Simulation summary

According to SCAN, tetragonal potassium aluminium tetrafluoride (I$\bar{4}$m2) has a volume of 14.9 A^3/atom. When KAlF4 (P4/mbm) is measured, the volume is 13.06 Å³/atom (diffraction).

According to HSE06 hybrid DFT, ScInO3 (R-3c) has a calculated VBM–CBM gap of 3.53 eV.

According to DFT (PBE), hexagonal tin(IV) oxide (P6$_{2}$22) (remark: without LO-TO splitting) has a maximum zone-center phonon frequency (no LO-TO splitting) of 853 1/cm. Measurements on SnO2 (rutile (cassiterite), P42/mnm) find a highest zone-centre phonon of 773 cm⁻¹ (Raman).

At the DFT (PBEsol) level, Ga2BAl3N6 (P31m) shows a conduction-band effective mass of 0.29 m0.

According to r2SCAN meta-GGA, orthorhombic Pb$_{3}$ZrTi$_{2}$O$_{9}$ (Pmm2) has an a of 3.966 Å, a b-axis length of 11.79 Å, a cell length c of 4.368 Å, a D$_{calc}$ of 7.745 g cm⁻³ and a mean NN distance of 2.015 Å.

At the BLYP level, HfNbO4 (P-4m2) (+0.75% uniaxial strain along [100]) shows a volume of 11.6 A^3/atom.

According to DFT (PBE), monoclinic Cd$_{6}$Hg$_{2}$MgZnTe$_{10}$ (Pm) (biaxially strained by +2% in the (001) plane) (remark: doubtful: the gap is so narrow that the bands may be inverted) has a conduction-band effective mass of 0.03 m0.

At the DFT (PBE) level, orthorhombic RuSbAs (Pmn2$_{1}$) (biaxially strained by -2% in the (010) plane) shows a calculated min. direct gap of 0.589 eV.

At the HSE06 hybrid DFT level, corundum-type diindium trioxide shows a calculated VBM–CBM gap of 2.75 eV. As measured, it has an optical gap of 3.7 eV (corundum (α)).

According to DFT (PBEsol), cubic MnGa$_{4}$ (Im$\bar{3}$m) has an a of 5.535 Å, a D$_{calc}$ of 6.537 g cm⁻³, a mean NN distance of 2.397 Å, a shortest bond length from Mn to its first coordination sphere of 2.397 Å and a longest Mn–neighbour distance in the first coordination sphere of 2.397 Å. In experiments on it, a = 5.596 Å (cubic PtHg4 type, 300 K, powder X-ray diffraction).

At the HSE06@PBE level, trigonal CdZnS$_{2}$ (P3m1) (biaxially strained by -1% in the (11$\bar{2}$0) plane) shows a calculated min. direct gap of 2.449 eV.

According to WC, monoclinic sodium chromium oxide (C2/m) (at a pressure of 4.5 GPa) has a largest local magnetic moment (spin contribution) of 2.707 Bohr magnetons.

At the WC level, PtPd4CoSi3 (Pm) (+4.5% shear strain between [001] and [010]) shows a calculated VBM–CBM gap of 0.00 eV.

At the DFT (PBE) level, monoclinic Ag$_{3}$CuIn$_{2}$Sn$_{2}$ (Pm) ((100) biaxial strain, ε$_{∥}$ = +2.4%, ε$_{⊥}$ = 0) (remark: doubtful) shows an E$_{strain}$ of 8.221 meV per atom.

At the DFT-LDA level, R-phase bismuth iron oxide (-3% axial strain in the [1$\bar{1}$00] direction) shows a magnetic moment per atom of 0.00 μB/atom. When BiFeO3 (perovskite) is measured, the saturation moment per atom is 0.01 μB (in a saturating field, 5 K, weak ferromagnetism of canted antiferromagnet, epitaxial film, SQUID magnetometry).

According to PET-OMAD-S+D3(BJ) (machine-learned potential), 4H-carborundum (P6$_{3}$mc) (biaxially strained by -1.2% in the (0001) plane) has a volume of 10.0 A^3/atom. Experimentally, unstrained SiC (R3m) has a volume of 10.35 Å³/atom (diffraction).

According to DFT (PBEsol), HfGe2Si3N8 (Pm) (+1.6% biaxial strain in the (100) plane, other dimensions held) has a conduction-band effective mass of 0.38 m0.

At the DFT (PBEsol) level, trigonal ScBSb$_{2}$ (P3m1) shows a D$_{calc}$ of 5.525 g cm⁻³, a mean NN distance of 2.401 Å, an a of 3.564 Å, a cell length c of 8.179 Å and a mean first-shell distance at the Sb site of 2.233 Å.

According to HSE06@PBE, PbMgS2 (R3m) (at 4 GPa) has a calculated VBM–CBM gap of 1.50 eV.

At the SevenNet-0 (machine-learned potential) level, cubic BaCaSn$_{2}$O$_{6}$ (Fm$\bar{3}$m) shows a volume of 14.1 A^3/atom.

At the PET-MAD-S 1.6+D3(BJ) (machine-learned potential) level, tetragonal aluminium thiophosphate (P$\bar{4}$2c) ((001) biaxial strain, ε$_{∥}$ = +3%, ε$_{⊥}$ = 0) (remark: without LO-TO splitting) shows a maximum zone-center phonon frequency (no LO-TO splitting) of 575 1/cm.

At the DFT (PBEsol) level, orthorhombic CoCu (Pmm2) (biaxially strained by +1.5% in the (001) plane) shows a longest Cu–neighbour distance in the first coordination sphere of 2.552 Å and a strain perpendicular to the (001) plane of -1.177 %.

According to DFT (PBEsol), trigonal Pb$_{3}$SiGe$_{4}$ (P3m1) (in the Sn$_{3}$SiGe$_{4}$ lattice) has a calculated VBM–CBM gap of 0.00 eV.

According to PBE0@PBE, monoclinic silicon(IV) oxide (C2) (+2.4% shear, axes [100] and [010]) has a calculated min. direct gap of 8.306 eV. Experiment gives unstrained SiO2 (P42/mnm) an optical gap of 8.75 eV (single crystal, 290 K, optical absorption threshold).